Compound	Space group	System	measured	Theory	Remark	Result
Sn4Si4CGe7	Cm, #8	-	-	DFT (PBEsol)	-	isotropic shear modulus μ (Hill approximation) 41.07 GPa; aggregate Young's modulus Y (VRH) 102.8 GPa; Hill-averaged Poisson ratio 0.251; Vickers hardness (empirical model) 6.202 GPa
Hg3Zn2Se2Te3	Cm	(010) surface, 4.3 Å film	-	hybrid DFT (HSE06)	-	calculated energy band gap 2.40 eV
La6CN2(1 1 0) surface	P-1, #2	9.2 Å thick	-	DFT (PBEsol)	-	average distance from each atom to its closest neighbor 2.421 Å; film thickness t from the outermost nuclear positions 6.756 Å; shortest nearest-neighbor distance 2.325 Å
Mn4GeS8	R-3m, #166	-	-	r2SCAN+rVV10	-	DOS within ~0.4 eV of E_F 0.319 states/eV per atom; electron spin polarization in an energy window around E_F 82.30 %; largest atomic spin magnetic moment 4.130 μ_B
ScPd14Zn	P4/mmm, #123	-	-	optB88-vdW	-	DOS within ~0.4 eV of E_F 1.114 states/eV per atom
Tl2MnSiSe4	I-42m, #121	-	-	PET-OMat-S (machine-learned potential)	not the ground state	ΔE_f -0.47 eV per atom
ZrMo2SiC4	P3m1	(11-20) surface, 3.4 Å film	-	DFT (PBEsol)	-	electron work function 3.78 eV
Hf5TiC2N4	C2/m	-	-	rSCAN	doubtful: it includes the strain energy of another functional's geometry	ΔE_f -1.77 eV per atom
ZrP2O6F2	P-3m1, #164	-	-	r2SCAN+D3(BJ)-ATM	doubtful	electron band mass 1.14 m₀
SrMg2PtIn	I4mm	Ag substituting for In, 1 in 5	-	DFT (r2SCAN)	-	ΔE_sub 0.31 eV
ordered Sn0.25Ge0.25Si0.5O2	P2/m, #10	-	-	DFT (r2SCAN)	-	a-axis length 4.376 Å; b-axis length 2.856 Å; c-axis lattice parameter 8.808 Å
CaZr2TeO8	Cmmm	P substituting for O (next to 1 Ca, 1 O and 2 Zr), 6.25% P	-	DFT (r2SCAN)	-	total spin moment m_s of the cell 1 μ_B
HfTi4NbN6	Pm	-	-	hybrid DFT (HSE06)	-	DOS within ~0.4 eV of E_F 0.315 states/eV per atom
BaPtGa	P213	-	-	AM05	doubtful: it includes the strain energy of another functional's geometry	ΔE_f -0.77 eV per atom
La4Pd2Sn5	C2/m	(110) surface, 12.9 Å film	-	hybrid DFT (HSE06)	doubtful: it includes the strain energy of another functional's geometry	surface energy σ 1.12 J m⁻²
Si4CSn3	Cm, #8	-	-	DFT (PBEsol)	-	calculated density 4.955 g/cm^3; average distance from each atom to its closest neighbor 2.250 Å; a-axis length 17.57 Å; b-axis length 3.031 Å; c-axis lattice parameter 6.060 Å; conventional-cell β 93.64 °
Ca2Pt3PdAl4	P-4m2, #115	neutral Al_Pd, 40-atom supercell, referenced to the pure elements	-	PET-OMat-S (machine-learned potential)	-	defect formation energy 1.40 eV
ordered Si0.5Ge0.5O2	C222_1, #20	-	-	DFT (PBEsol)	-	electron band mass 0.52 m₀
Sc6ZrS8	Fm-3m, #225	neutral S_i, 30-atom host supercell	-	hybrid DFT (HSE06)	-	DOS within ~0.4 eV of E_F 0.348 states/eV per atom
La4InTe3(1 0 0) surface	I4/mmm, #139	12.8 Å thick	-	hybrid DFT (HSE06)	-	DOS within ~0.2 eV of E_F 0.318 states/eV per atom
MgZnSe2	Pmc21	Cl substituting for Se (site 2 of 2), 1 in 16	-	DFT (PBEsol)	-	ΔE_sub 0.94 eV
ordered Na0.5Li0.5TaS2(11-20) surface	P-3m1, #164	8.3 Å thick	-	DFT (PBEsol)	-	IP 3.76 eV
PtZn	Pmmn, #59	-	PtZn (P4/mmm): volume = 14.40 Å³/atom (diffraction)	HSE12s	-	cell volume per atom 14.6 Å³ per atom
Mn2Hg5	-	(100) film, about 10 Å thick, with Cd for the outermost Hg	-	DFT (PBEsol)	-	calculated energy band gap 0.00 eV
LiInPb2O6	R3	Hg substituting for In, 1 in 4	-	SCAN+rVV10	-	calculated largest spacing between adjacent energy levels near the Fermi level 0.399 eV; calculated energy separation between the highest filled and lowest empty states 0.000 eV
K2PdS2	Cmc2_1, #36	-	-	hybrid DFT (HSE06)	-	a-axis length 3.621 Å; b-axis length 11.62 Å; c-axis lattice parameter 11.93 Å; calculated density 3.292 g/cm^3; average distance from each atom to its closest neighbor 2.700 Å; shortest nearest-neighbor distance 2.373 Å
V4Fe5Ga(1 1 0) surface	P4/mmm, #123	4.0 Å thick	-	DFT (PBEsol)	doubtful	DOS within ~0.2 eV of E_F 1.059 states/eV per atom; electron spin polarization in an energy window around E_F -32.00 %; largest atomic spin magnetic moment 1.203 μ_B
purple plague	-	(311)-oriented film, ≈13 Å thick, Al → In substitution at the outermost Al sites	-	DFT (PBEsol)	-	DOS within ~0.2 eV of E_F 0.458 states/eV per atom
MgCrP2O7	C2, #5	neutral V_O (site 3 of 4), 33-atom host supercell	-	hybrid DFT (HSE06)	-	calculated largest spacing between adjacent energy levels near the Fermi level 4.016 eV; calculated energy separation between the highest filled and lowest empty states 4.016 eV; total spin moment m_s of the cell 12 μ_B; largest atomic spin magnetic moment 3.387 μ_B
ZrNbCAs(11-20) surface	P-3m1, #164	8.4 Å thick	-	HSE12s	-	calculated energy band gap 0.00 eV
Ge3S2Se	P2_1/m, #11	Cl_S (site 2 of 2), sublattice concentration 1/8	-	hybrid DFT (HSE06)	doubtful: it includes the strain energy of another functional's geometry	ΔE_sub 0.52 eV
ordered Cs0.5K0.5NaTe	C2/m, #12	Pb_Na, sublattice concentration 1/8	-	DFT (PBEsol)	-	total spin moment m_s of the cell 1 μ_B; largest atomic spin magnetic moment 0.264 μ_B